r²SCAN+D4 run on Rb3CdH5 [I4/mcm, no. 140] finished: calculated E_g = 3.58 eV
MVS run on RhAl3S6 [R-3, no. 148], +0.8% [0001] uniaxial strain finished: calculated E_g = 1.27 eV
optB88-vdW run on CsCdYF6 [P312, no. 149] finished: calculated E_g = 5.05 eV
evGW@r²SCAN run on NaMoTl2F6 [Fm-3m, no. 225], under biaxial strain of +2% in the (111) plane finished: calculated E_g = 4.47 eV
HSE06 run on 8H-SiC, +3% [1-100] uniaxial strain, lateral dimensions fixed finished: calculated E_g = 2.53 eV; vs lab value: unstrained SiC (8H, P63mc): band gap = 2.86 eV (indirect, exciton gap)
HSE06 run on MgLu2HfO6 [R-3, no. 148], lattice fixed to that of MgLa2HfO6 finished: calculated E_g = 5.30 eV
mBEEF run on ordered W0.375Mo0.625 [Im-3m, no. 229] finished: calculated E_g = 0.00 eV
DD-r²SCANH run on Ca2Sn3O8 [C2/m, no. 12], -1% [010] uniaxial strain finished: calculated E_g = 5.82 eV
TASK run on GeSi2 [Imma, no. 74], at a pressure of 4 GPa finished: calculated E_g = 0.81 eV
PBEsol run on ordered Hf0.5Ti0.5Zn2 [Pmmm, no. 47] finished: calculated E_g = 0.00 eV
DD-RSH-CAM+SOC run on SrZnO2 [R-3m], -2% biaxial strain in the (10-10) plane finished: calculated E_g = 5.59 eV; vs lab value: SrZnO2 (Pnma): band gap = 3.95 eV (nanostructure, optical absorption edge)
r²SCAN+D4 run on HgMg2S3 [Cm, no. 8] finished: calculated E_g = 1.54 eV